compound & symmetry & case & lab value & method & remark & calculated E$_{gap}$ [eV] \\
\hline
CdHg2SeTe2 & Imm2 & (100) surface, 9.0 Å film & - & HISS+SOC & - & 1.43 \\
LaFAt2 & R3m & sheet, 3 layers & - & HSE06+D3 & - & 3.11 \\
rhombohedral Pt$_{2}$NiAl$_{4}$ & No. 166 & (10$\bar{1}$0) surface plane, 3.6 Å film & - & HISS & - & 0.00 \\
rhombohedral Co$_{2}$Pd$_{2}$Ni & No. 160 & (11$\bar{2}$0) surface plane, 3.9 Å film & - & hybrid DFT (HSE06) & - & 0.00 \\
orthorhombic Ba$_{2}$ZnBi$_{2}$ & No. 72 & - & - & SG4 & doubtful: the gap is so narrow that the bands may be crossed or inverted & 0.11 \\
orthorhombic BiInSe$_{3}$ & No. 62 & (100) surface plane, 9.8 Å film & BiInSe3 (alloy, R-3m): band gap 0.85 eV (film, optical) & HISS & - & 1.65 \\
cubic Pb$_{2}$Si & No. 225 & - & - & TM & - & 0.00 \\
C54-titanium disilicide & - & (110) surface plane, 8.2 Å film & bulk TiSi2 (face-centred orthorhombic, Fddd): band gap 0 eV (a metal, no gap) & DFT (r2SCAN) & - & 0.00 \\
rhombohedral Sc$_{3}$O & No. 167 & (10$\bar{1}$0) surface plane, 4.8 Å film & - & hybrid DFT (HSE06) & - & 0.00 \\
tetragonal Fe$_{5}$Co$_{3}$PdNi & No. 99 & (110) surface plane, 3.8 Å film & - & HISS & - & 0.00 \\
orthorhombic HfTi$_{2}$SiO$_{8}$ & No. 44 & (010) surface plane, 9.7 Å film & - & hybrid DFT (HSE06) & - & 2.80 \\
NaAgC2 & P4/mmm & - & - & hybrid DFT (HSE06) & - & 2.16 \\
tetragonal CdHg$_{4}$SSe$_{4}$ & No. 119 & (100) surface plane, 6.4 Å film & - & hybrid DFT (HSE06) & - & 1.57 \\
Ti5RhPd4 & P4/mmm & (101) surface, 8.4 Å film & - & hybrid DFT (HSE06) & - & 0.00 \\
ZnIn4P4S & R3m & (11-20) surface, 8.2 Å film & - & HSE12s & - & 1.99 \\
monoclinic Cs2SeTeS & Cc & - & - & HSEsol & - & 1.56 \\
B-tantalum(V) oxide & - & (001) surface plane, 8.1 Å film & bulk Ta2O5 (phase not stated): band gap 3.9 eV & r2SCAN-L & - & 3.18 \\
monoclinic Hf$_{2}$VS$_{3}$Se$_{3}$ & No. 8 & nanosheet, 1 layer & - & DFT (LDA) & - & 0.00 \\
triclinic Pt$_{4}$SeS$_{5}$Te$_{2}$ & No. 1 & - & - & r2SCAN+D3(BJ) & - & 0.00 \\
cubic lutetium dodecaboride (LuB$_{12}$) & No. 225 & - & band gap 0 eV (a metal, no gap) & hybrid DFT (HSE06) & - & 0.00 \\
tetragonal Ag$_{2}$Al & No. 129 & (110) surface plane, 8.1 Å film & - & DFT (r2SCAN) & - & 0.00 \\
CaRh2Ge2 & I4/mmm & - & - & hybrid DFT (HSE06) & - & 0.00 \\
tetragonal MgCd$_{2}$ZnTe$_{4}$ & No. 111 & - & - & HSE03 & - & 1.83 \\
orthorhombic IrPTe & No. 29 & (010) surface plane, 12.1 Å film & - & hybrid DFT (HSE06) & - & 1.24 \\
orthorhombic Cs$_{4}$CdFeF$_{8}$ & No. 65 & - & - & DFT-PBEsol & - & 0.35 \\
cubic MnRhNiAl & No. 216 & (110) surface plane, 4.1 Å film & - & DFT (r2SCAN) & - & 0.00 \\
orthorhombic Bi$_{2}$OSF$_{2}$ & No. 26 & (110) surface plane, 10.3 Å film & - & HISS+SOC & - & 3.16 \\
monoclinic Hf$_{2}$TiSnS$_{8}$ & No. 12 & - & - & HISS & - & 1.58 \\
trigonal RhNi$_{2}$Te$_{6}$ & No. 162 & (11$\bar{2}$0) surface plane, 13.4 Å film & - & hybrid DFT (HSE06) & - & 0.00 \\
monoclinic HfSTe & No. 6 & nanosheet, 1 layer & - & HSE06+D3(BJ) & doubtful: the cells may differ in a second way, such as a distortion that only some of them made, so their differences needn't come from the stated change & 0.55 \\
TiMnCrO6 & P312 & - & - & DFT (r2SCAN) & not the ground state & 0.00 \\
tetragonal NbSiSb & No. 129 & (101) surface plane, 9.9 Å film & - & hybrid DFT (HSE06) & - & 0.00 \\